Calculated properties

formula, symmetry, system, functional, remark, result, measured
SnPdCu6, P4/mmm, -, SevenNet-l3i5 (machine-learned potential), -, cell volume per atom 13.6 Å³/atom, -
TiSiTe2, Pmm2, at a pressure of 3 GPa, rev-vdW-DF2, -, unit cell dimension a 3.691 angstrom; lattice parameter b 3.712 angstrom; lattice constant c 6.798 angstrom; mass per unit volume 5.904 g/cm³; average nearest-neighbor distance ⟨d_NN⟩ 2.688 angstrom; shortest bond length from Te to its first coordination sphere 2.677 angstrom, -
FeW, Cmmm, uniaxially strained by -2% along [001], revPBE, -, DOS within ~0.4 eV of E_F 0.780 states/eV per atom; maximum site-projected spin moment 1.975 μ_B, -
Ge2Bi2Te5, Cm, -, PW91, -, calculated smallest valence-to-conduction band gap at the same k-point 0.358 eV, -
h-MgO, P63/mmc, -, MACE-MPA-0 (machine-learned potential), -, cell volume per atom 11.2 Å³/atom, MgO (Fm-3m): volume 9.34 Å³/atom (diffraction)
NiIr5Mg2C2, P4/mbm, -, PBE, -, unit cell dimension a 9.435 angstrom; lattice constant c 2.859 angstrom, -
Bi2Cd, I4_122, -, rSCAN, doubtful, DOS within ~0.2 eV of E_F 0.087 states/eV per atom, -
InAl2Ni, P2/m, "+2.4% equibiaxial strain in (001), other strain components zero", PBE, doubtful, DOS within ~0.2 eV of E_F 0.315 states/eV per atom; E(ε) − E(0) 9.390 meV atom⁻¹, -
AlB5N4P2, Cm, -, HSE06@PBE, -, calculated smallest valence-to-conduction band gap at the same k-point 2.227 eV, -
T′-lanthanum cuprate, -, at a pressure of 2 GPa, PBE, doubtful, DOS within ~0.2 eV of E_F 0.117 states/eV per atom, -
Ta5P6, P63/mcm, +2.25% biaxial strain in the (10-10) plane, rev-vdW-DF2, -, DOS within ~0.4 eV of E_F 0.425 states/eV per atom, -
PtHfSe2Te2, P2/m, at a pressure of 3 GPa, r2SCAN, -, calculated E_g 0.00 eV, -